WC gives C15 ZrCo2 (uniaxial [001] strain of -1.6%) a mean density of states in a window of roughly ±0.2 eV centred on EF of 1.257 states/eV per atom. HSE06+D3 predicts that aluminum chloride (AlCl3) (R-3) (pressure: 1.5 GPa) (remark: without LO-TO splitting) has a highest Γ-point phonon frequency of 458 cm^-1. PET-OMat-S (machine-learned potential) predicts that MoZn7 (Fm-3m) has a formation energy of -0.01 eV per atom. DFT-PBEsol gives Nb3IrNi2 (P4/mmm) a bulk modulus B0 of 227 GPa. DFT-HSE06 predicts that Nb3Ru4Mo (P4/mmm) (on the lattice of Nb3W4Mo) has a mean density of states in a window of roughly ±0.2 eV centred on EF of 0.988 states/eV per atom. DFT-r2SCAN gives Li7TaO6 (R3) (under uniaxial strain of +2.4% in the [0001] direction, other dimensions fixed) a ⟨dNN⟩ of 1.928 angstrom, a minimum distance from O to its nearest neighbors of 1.868 angstrom and a largest O–ligand distance in the first coordination shell of 2.080 angstrom. DFT-PBEsol predicts that Ni2Ag5 (C2/m) has a formation energy of 0.18 eV per atom. SCAN+rVV10 gives ordered Mg0.5Cd0.5Se0.5S0.5 (P1) a formation energy of -1.09 eV per atom. DFT-PBEsol gives K2CaCd2Te4 (C2/m) a transverse sound velocity vt of the polycrystalline aggregate of 1.510 km/s and an elastic-constant Debye temperature TD of 155.1 K. DFT-PBEsol predicts that Mg2PdAg (P4/mmm) has an atomic volume of 16.6 Å³ per atom. DFT-r2SCAN gives ordered CuGa0.25Al0.75 (P4/mmm) a mass density of 6.380 g/cm^3, a ⟨dNN⟩ of 2.584 angstrom, a lattice parameter a of 4.419 angstrom, a c of 5.395 angstrom and a mean Cu-site bond distance (CN = 8) of 2.589 angstrom. MN15-L predicts that Ti4SnS5Se5 (P3m1) has a mean density of states in a window of roughly ±0.4 eV centred on EF of 0.215 states/eV per atom. SevenNet-l3i5 (machine-learned potential) predicts that gallium tantalate (GaTaO4) (Cmmm) (uniaxial [010] strain of +1%) has an atomic volume of 11.4 Å³ per atom. revM11 predicts that AlBNAs (R3m) ((11-20)-plane biaxial strain: -1%) has a computed Eg^dir of 6.428 eV. r2SCAN+D3(BJ) gives ordered Mg0.25Cd0.25Zn0.5Se (R3m) a computed band gap Eg of 1.56 eV. rev-vdW-DF2 gives SrIn5 (P6/mmm) (+3.38% shear strain between [11-20] and [0001]) a mean density of states in a window of roughly ±0.2 eV centred on EF of 0.495 states/eV per atom. r2SCAN+D3(BJ) predicts that Se4O9 (R-3) has a lattice parameter a of 8.984 angstrom, a c of 14.02 angstrom, a mass density of 4.677 g/cm^3, a ⟨dNN⟩ of 1.730 angstrom, a minimum distance from Se to its nearest neighbors of 1.655 angstrom and a largest Se–ligand distance in the first coordination shell of 1.846 angstrom. DD-RSH-CAM+SOC predicts that Ba2BeN2 (I4/mmm) has a computed Eg^dir of 2.087 eV. SevenNet-l3i5 (machine-learned potential) predicts that PdPtSi2 (Pmn2_1) has an atomic volume of 15.2 Å³ per atom. DFT-HSE06 predicts that Ba6TiO8 (Fm-3m) has a computed band gap Eg of 3.39 eV. r2SCAN+rVV10 predicts that ZrPdCu4 (F-43m) has an atomic volume of 13.3 Å³ per atom. LAK gives CrRh4 (I4/mmm) a formation energy of 0.10 eV per atom. DD-r2SCANH gives LaLuV2O8 (I-4m2) a computed Eg^dir of 5.559 eV. DFT-PBEsol gives TiIrRhIn (I-4m2) (+1% biaxial strain in the (001) plane) (remark: without LO-TO splitting) a highest Γ-point phonon frequency of 233 cm^-1. AFQMC predicts that ordered SrSe0.5Te0.5 (P4/mmm) has a cohesive energy of 4.208 eV per atom. PET-OMat-S (machine-learned potential) gives YAuZn2Ge (I4mm) a min. optical phonon freq. at Γ (imag. as negative) of 61.73 cm^-1. DFT (LDA) predicts that SrCuTeF (P4/nmm) (+1.2% uniaxial strain along [100]) has an E_strained − E_unstrained of 0.705 meV atom⁻¹ and a tension-positive uniaxial stress of 1.090 GPa. DFT (LDA) predicts that Ni3SbSn2 (P6/mmm) has a computed band gap Eg of 0.00 eV. PBEsol+U gives CoPtF6 (R-3) (+1.6% biaxial strain in the (10-10) plane) a net magnetization of 0.38 μB/atom. PET-MAD-S 1.6 (machine-learned potential) gives Y2AgF8 (C2/m) a bulk modulus B0 of 57 GPa. DFT-r2SCAN predicts that ScGaAl2N4 (P3m1) (-1% uniaxial strain along [0001]) has an average strain perpendicular to the loading direction of 0.262 %. DFT (LDA) gives calcium zirconate (CaZrO3) (Cmcm) an atomic volume of 12.1 Å³ per atom. Experimentally, CaZrO3 (Pm-3m) has a volume of 12.99 Å³/atom (diffraction).